{"formula": "Ni", "xc": "rev-vdW-DF2", "remark": "only collinear orders in a small cell were searched", "net magnetic moment per formula unit [μB]": 0.62, "largest atomic moment [μB]": 0.62, "experiment": "ordered moment 0.62 μB (for Ni, neutron scattering)"}
{"formula": "Sc7Cl10", "sg": "C2/m", "xc": "rev-vdW-DF2", "remark": "has imaginary modes; open d shells are described poorly without a U; only collinear orders in a small cell were searched", "net magnetic moment per formula unit [μB]": 0.10, "largest atomic moment [μB]": 0.10}
{"formula": "Magnéli phase Ti4O7", "xc": "optB88-vdW//rev-vdW-DF2", "remark": "open d shells are described poorly without a U; only collinear orders in a small cell were searched", "net magnetic moment per formula unit [μB]": 0.66, "largest atomic moment [μB]": 0.24}